First-principles data

Task: estimate the LAK result for titanium molybdenum nitride (TiMoN2) (No. 164) (at 15 GPa).
Answer: DOS within ~0.2 eV of EF 0.302 states/eV per atom

Q: What does PBE give for NbS2Cl2 (C2/m) (-1.2% uniaxial strain along [001]) (remark: doubtful)?
A: The hole conductivity effective mass (directional harmonic mean) is 2.203 mₑ.

Task: estimate the PBE result for HgPbSeTe (No. 160).
Answer: E_f -0.25 eV per atom

Q: What does PBEsol give for InGaO3 (R-3) (-2.4% biaxial strain in the (0001) plane)?
A: The relative change in the (0001) interplanar spacing is 2.200 %.

Q: What does r2SCAN+rVV10 give for a 2D slab of GeSc2Se4?
A: The a-axis lattice constant is 3.809 Å, the mean nearest-neighbour (NN) spacing is 2.626 Å, the out-of-plane distance between the outermost atoms is 10.56 Å, the shortest bond length from Ge to its first coordination sphere is 2.585 Å and the maximum first-shell bond length around germanium is 2.585 Å.

Task: estimate the TPSS result for YLuSi2O7 (No. 5) (+1.6% uniaxial strain along [001], other dimensions held).
Answer: average electron effective mass 0.47 mₑ

Task: estimate the HSE06@PBE result for W3MoO12 (I4mm) (-0.5% biaxial strain in the (001) plane).
Answer: calculated smallest valence-to-conduction band gap at the same k-point 2.013 eV

Task: estimate the PBEsol result for RuPtAg2Al8 (C2) (remark: doubtful: it includes the strain energy of another functional's geometry).
Answer: E_f -0.24 eV per atom

Task: estimate the PBE result for PtPdTe2Se2 (No. 6).
Answer: shortest bond length from Se to its first coordination sphere 2.579 Å and maximum first-shell bond length around selenium 2.668 Å

Q: What does PBE give for rock salt aluminium nitride (on the lattice of TiN)?
A: The calculated smallest valence-to-conduction band gap at the same k-point is 3.667 eV.
Experimentally, AlN (F-43m) has a smallest direct gap of 5.93 eV (film, spectroscopic ellipsometry).

Task: estimate the PBEsol+D3(BJ) result for cubic perovskite cesium lead tribromide.
Answer: average electron effective mass 0.20 mₑ

Q: What does PBEsol give for B4Al2Sb2PN3 (No. 6)?
A: The theoretical density is 4.235 g/cm³, the mean nearest-neighbour (NN) spacing is 1.771 Å, the a-axis lattice constant is 6.494 Å, the b is 2.865 Å, the c is 8.805 Å and the β angle of the conventional unit cell is 98.01 degrees.

Q: What does PBE give for zirconium tantalum aluminum carbide (ZrTaAlC) (No. 164) (remark: doubtful: it includes the strain energy of another functional's geometry)?
A: The E_f is -0.63 eV per atom.

Task: estimate the r²SCAN result for rubidium silver oxide (RbAgO) (No. 129) (on the lattice of RbKO).
Answer: average electron effective mass 0.62 mₑ

Task: estimate the PBE result for thortveitite-type cadmium pyrovanadate (-1.2% biaxial strain in the (001) plane).
Answer: V/N 14.5 Å³/atom
As measured, unstrained Cd2V2O7 (P-1) has a volume of 12.79 Å³/atom (296 K, diffraction).

Task: estimate the PBEsol result for lead tin selenide (Pb4SnSe5) (No. 166) (on the lattice of Pb4SnS5).
Answer: mean nearest-neighbour (NN) spacing 2.927 Å and average Se-site bond length (6 nearest neighbors) 2.935 Å